Computed values

1. intermetallic Mg₄Au₂Zn (space group No. 166), neutral Mg vacancy defect (Vac_Mg) (13-fold site), calculated in a cell of 28 atoms: r2SCAN mean outward shift of the defect site's first shell of neighbours -0.188 Å, largest shift of a host atom 0.883 Å
2. enargite-type copper thiophosphate: GW (G0W0 from r²SCAN) calculated widest gap near the Fermi level 1.851 eV, calculated gap between filled and empty levels 1.851 eV
3. CoRh₃As₄P₄ (space group No. 1): WC (remark: doubtful: it includes the strain energy of another functional's geometry) energy of mixing from RhAsP and CoAsP in the P21/c structure 15.36 meV/atom
4. Li2Ta3N5 (space group C2/m), (110) surface, 7.7 Å film: SG4 density of states within about 0.2 eV of the Fermi level 0.050 states/eV per atom
5. strontium zinc oxide (space group No. 33): GAM calculated widest gap near the Fermi level 2.320 eV, calculated gap between filled and empty levels 2.320 eV; vs measured: SrZnO2 (Pnma): band gap = 3.95 eV (nanostructure, optical absorption edge)
6. Ga₂Al₆N₄SbAs₃ (space group No. 8): PBEsol mean distance from Sb to its 5 nearest neighbours 2.727 Å, mean distance from As to its 5 nearest neighbours 2.621 Å
7. NiCo₃B₂ (nickel cobalt boride) (space group No. 42): PBEsol volume 8.4 Å³/atom
8. Ag2CdSiSe2Te2 (space group C2): PBEsol calculated widest gap near the Fermi level 0.329 eV, calculated gap between filled and empty levels 0.329 eV
9. intermetallic In₁₂GaSn₃ (space group No. 123): LDA (remark: doubtful) density of states within about 0.4 eV of the Fermi level 0.503 states/eV per atom
10. Fe2Pt3 (space group Fdd2): r2SCAN net moment 1.55 μB/atom
11. K₂Ni₃Se₄ (potassium nickel selenide) (space group No. 70), (010)-oriented surface, 5.2-Å-thick slab: r2SCAN surface energy 0.78 J/m2
12. calcium selenite (space group No. 14): HSE06 lattice constant a 6.462 Å, lattice constant b 6.800 Å, lattice constant c 8.190 Å
13. rhombohedral Bi2Se3 (space group R-3m), Re substituting for Bi, 1 in 14: LDA (remark: doubtful: the moment doesn't fit the electron count, so bands are partly filled on this k-mesh) calculated widest gap near the Fermi level 0.327 eV, calculated gap between filled and empty levels 0.000 eV; vs measured: undoped Bi2Se3 (tetradymite, R-3m): band gap = 0.27 eV (298 K)
14. (112̄0)-oriented intermetallic SrMgAuAg surface (space group No. 160), 9.4-Å-thick slab: r²SCAN+SOC work function 3.46 eV
15. magnesium orthosilicate (space group No. 70): rigid-ion Morse (force field) volume 10.9 Å³/atom; vs measured: Mg2SiO4 (Pnma): volume = 10.31 Å³/atom (77 K, diffraction)
16. intermetallic NbSn₂ (space group No. 70): optB88-vdW (remark: doubtful: it includes the strain energy of another functional's geometry) energy of formation -0.13 eV/atom